With optPBE-vdW, we obtain for YAlGeO5 [Pbam] a calculated maximum bandgap in the neighbourhood of the Fermi energy of 3.815 eV and a calculated HOMO-LUMO energy gap ΔE_HL of 3.815 eV.
With DD-RSH-CAM, we obtain for rhenium at the scandium position (Re_Sc) in perovskite YScO3 (substitution level 1/8) (remark: doubtful) a calculated maximum bandgap in the neighbourhood of the Fermi energy of 3.081 eV. In the lab, YScO3 (phase not stated) shows a band gap of 5.8 eV (film, co-sputtered on Ge).
With HSE06, we obtain for Ag3TeSe3Br [R3m] a calculated maximum bandgap in the neighbourhood of the Fermi energy of 1.831 eV and a calculated HOMO-LUMO energy gap ΔE_HL of 1.831 eV.
Calculations on LiFeSiO4 [Pc] with HSE06 yield a calculated maximum bandgap in the neighbourhood of the Fermi energy of 4.332 eV, a calculated HOMO-LUMO energy gap ΔE_HL of 4.332 eV and a largest local magnetic moment (spin contribution) of 4.007 μB.
Calculations on Ga2AlAs2Sb [Pm] with HSE06 yield a calculated maximum bandgap in the neighbourhood of the Fermi energy of 1.082 eV and a calculated HOMO-LUMO energy gap ΔE_HL of 1.082 eV.
Calculations on a neutral Cr vacancy in Cs2NaCrF6 [Fm-3m] (40-atom cell) with r²SCAN (remark: doubtful: the run may have ended in a false, metastable or unconverged electronic or spin state) yield a calculated maximum bandgap in the neighbourhood of the Fermi energy of 2.818 eV and a calculated HOMO-LUMO energy gap ΔE_HL of 0.000 eV.
With HSE06, we obtain for Mo2SnS6 [P3m1] a calculated maximum bandgap in the neighbourhood of the Fermi energy of 0.601 eV and a calculated HOMO-LUMO energy gap ΔE_HL of 0.601 eV.
With rVV10, we obtain for SnSSe [P6_3mc] a calculated maximum bandgap in the neighbourhood of the Fermi energy of 0.365 eV and a calculated HOMO-LUMO energy gap ΔE_HL of 0.365 eV. In experiments on SnSSe (alloy, P-3m1), the band gap is 1.59 eV (nanostructure, diffuse reflectance).